{"formula": "Pd1 Rb1 S3 U1", "sg": "#63", "xc": "r²SCAN+rVV10", "E_form [eV/atom]": -1.45}
{"formula": "BaLaInO4", "sg": "Pca21", "xc": "r2SCAN", "E_form [eV/atom]": -2.79}
{"formula": "Co3 Ga1 Nb2", "sg": "#194", "xc": "r2SCAN", "E_form [eV/atom]": -0.22}
{"formula": "Tl4CdV5O15Cl", "sg": "P4", "xc": "r2SCAN", "E_form [eV/atom]": -2.11}
{"formula": "Cu4 Sc1 Sn2 Ti1", "sg": "#123", "xc": "r2SCAN", "E_form [eV/atom]": -0.20}
{"formula": "In4 La1 Sr1", "sg": "#216", "xc": "r2SCAN", "E_form [eV/atom]": -0.56}
{"formula": "Al8 Pd1 Sc2", "sg": "#123", "xc": "r2SCAN", "E_form [eV/atom]": -0.53}
{"formula": "Cu1 Rh1 Zr1", "sg": "#63", "xc": "r2SCAN", "E_form [eV/atom]": -0.58}
{"formula": "Pd9 Sn1 Ti2", "sg": "#123", "xc": "r2SCAN", "E_form [eV/atom]": -0.61}
{"formula": "Pt1 Rh2 Sc4", "sg": "#166", "xc": "r2SCAN", "E_form [eV/atom]": -0.98}
{"formula": "Ag1 As3 Ca2 Pd4", "sg": "#115", "xc": "r2SCAN", "E_form [eV/atom]": -0.70}
{"formula": "Br4 Cs2 O2 U1", "sg": "#14", "xc": "r²SCAN+rVV10", "E_form [eV/atom]": -2.29}
{"formula": "Y4AuGa12", "sg": "Im-3m", "xc": "r2SCAN", "E_form [eV/atom]": -0.59}
{"formula": "C12H10CoN8", "sg": "P-1", "xc": "r²SCAN+rVV10", "E_form [eV/atom]": 0.13}
{"formula": "Be3 Fe4 O12 Se1 Si3", "sg": "#3", "xc": "r²SCAN+U", "E_form [eV/atom]": -2.46}
{"formula": "TbN", "sg": "Fm-3m", "xc": "r2SCAN", "E_form [eV/atom]": -1.94, "experiment": "formation enthalpy -350 kJ/mol, or -1.8 eV/atom (powder, 298 K, oxide melt solution calorimetry)"}